DFT results

[PET-OMAD-S (machine-learned potential)] ordered Cd₀.₄Mg₀.₆S₀.₆Se₀.₄ (space group R3m): compression modulus = 53 GPa
[MACE-MPA-0 (machine-learned potential)] FePt2Li (space group P4/mmm) (remark: not the ground state): compression modulus = 160 GPa
[PBE+D3(BJ)] zinc-blende cadmium(II) telluride (space group F4̄3m): compression modulus = 40 GPa; vs measured: bulk modulus 42.4 GPa
[PBE] KSbS₂ (space group R3̄m), with the lattice vectors of KYS₂: compression modulus = 43 GPa
[PET-MAD-S 1.6 (machine-learned potential)] RbLuF4 (space group R-3m): compression modulus = 59 GPa
[vdW-DF-cx] LiRhIn₂ (space group Fm3̄m): compression modulus = 94 GPa
[SevenNet-l3i5 (machine-learned potential)] MnCoPd₃Pt₃ (space group P4̄m2): compression modulus = 192 GPa
[PET-OMat-S (machine-learned potential)] TiNbCSi (space group R3m): compression modulus = 165 GPa